Formula	Symmetry	Case	experiment	Theory	Remark	Result
hcp Cd	-	point defect Au_Cd, 1 out of 36	-	DFT (PBE)	-	electronic density of states near the Fermi level (within about 0.4 eV) 0.250 states/eV per atom
Hf3TiN4	I4/mmm, #139	point defect P_N (next to 4 Hf and 2 Ti), 1 out of 16	-	DFT (PBE)	-	electronic density of states near the Fermi level (within about 0.4 eV) 0.376 states/eV per atom
In2PAs	Pm, #6	neutral point defect P_In (site 6 of 6), supercell size: 24 atoms, reference: pure elements	-	DFT (PBE)	doubtful: it includes the strain energy of another functional's geometry	formation energy E_f 1.78 eV
Ta4NbC5	R-3m, #166	neutral point defect Vac_Nb, simulation box of 40 atoms	-	DFT (r2SCAN)	-	electronic density of states near the Fermi level (within about 0.4 eV) 0.282 states/eV per atom
Pu2C3-type La2C3	-	neutral point defect Vac_C, lanthanum-rich, 40 atoms/cell	-	r²SCAN+D3(BJ)	-	formation energy E_f 0.40 eV
WSSe	R3m, #160	ultrathin sheet, 2L	-	SCAN	doubtful	electron affinity 3.38 eV
TaWMo3	Cm	-	-	PET-OMat-S (machine-learned potential)	-	Hill shear modulus 103.1 GPa; Young's modulus (Voigt–Reuss–Hill average) 271.9 GPa; νH 0.318; isotropic aggregate VP 5.389 km s⁻¹; shear sound speed (polycrystalline) 2.784 km s⁻¹; Debye characteristic temperature from elastic data 366.1 K
Bi4Sb2Te9	C2/m	sheet, 2 layers	-	PBE+D3(BJ)	-	cleavage energy Ecl 0.44 J/m²
Ta2MoCo	Fm-3m, #225	-	-	DFT (PBE)	-	Debye characteristic temperature from elastic data 346.2 K
GaAl2P3	Imm2, #44	-	-	DFT (PBE)	-	a-axis lattice constant 3.895 angstrom; unit-cell parameter b 11.68 angstrom; lattice parameter c 5.504 angstrom; crystallographic density Dx 2.873 g cm⁻³; average nearest-neighbour interatomic distance 2.383 angstrom; closest atom–atom distance 2.381 angstrom
W3Mo2Si10	Fmmm	(001) surface, 11.3 Å film	-	DFT (r2SCAN)	doubtful	electronic density of states near the Fermi level (within about 0.2 eV) 0.361 states/eV per atom
Tl3Br2I (11-20) surface	P-6m2, #187	9.1 Å slab	-	DFT (r2SCAN)	-	electron affinity 2.55 eV
β-Nb2N	P-31m	-	-	DFT (PBE)	-	cell volume per atom 13.6 A^3/atom
Th2Cu	I4/mcm, #140	-	-	DFT (PBEsol)	without LO-TO splitting	maximum zone-center phonon frequency (no LO-TO splitting) 146 cm^-1
NbW2ReS8	Pmm2, #25	-	-	r²SCAN+D3(BJ)	-	cell volume per atom 18.0 A^3/atom
Ge2Sb2Se2S3	Cm, #8	-	-	MACE-MPA-0 (machine-learned potential)	-	ΔHf -0.20 eV per atom
LiBeAs	P4/nmm, #129	-	volume = 14.57 Å³/atom (diffraction)	DFT (PBE)	-	cell volume per atom 14.6 A^3/atom
RhRu2 (0001) surface	P-3m1, #164	13.2 Å slab	-	DFT (PBE)	-	electronic density of states near the Fermi level (within about 0.2 eV) 1.400 states/eV per atom
Ta3NbC4	Pm-3m, #221	-	-	DFT (PBE)	-	cell volume per atom 11.2 A^3/atom
HgSe	-	(110) thin film, film thickness ~9 Å	-	hybrid DFT (HSE06)	-	calculated band-gap energy 1.28 eV
TiCrO4 (010) surface	Cmmm, #65	13.0 Å slab	-	WC	doubtful: it includes the strain energy of another functional's geometry	surface energy γ 0.64 J/m²
AlPO4	I-4, #82	point defect Ga_Al, -1% (001) epitaxial strain, dopant fraction 1/8	undoped AlPO4 (phase not stated): optical gap = 8.1 eV	PBE0@PBE	-	calculated widest gap in the density of states around EF 8.245 eV; calculated HOMO-LUMO gap 8.245 eV
PdNiGeSi (001) surface	P21, #4	16.7 Å slab	-	DFT (PBEsol)	doubtful: the cells may differ in a second way, such as a distortion that only some of them made, so their differences needn't come from the stated change	surface energy γ 1.10 J/m²
Sc7Cl10	C2/m, #12	-	-	DFT (PBEsol)	-	electronic density of states near the Fermi level (within about 0.4 eV) 0.562 states/eV per atom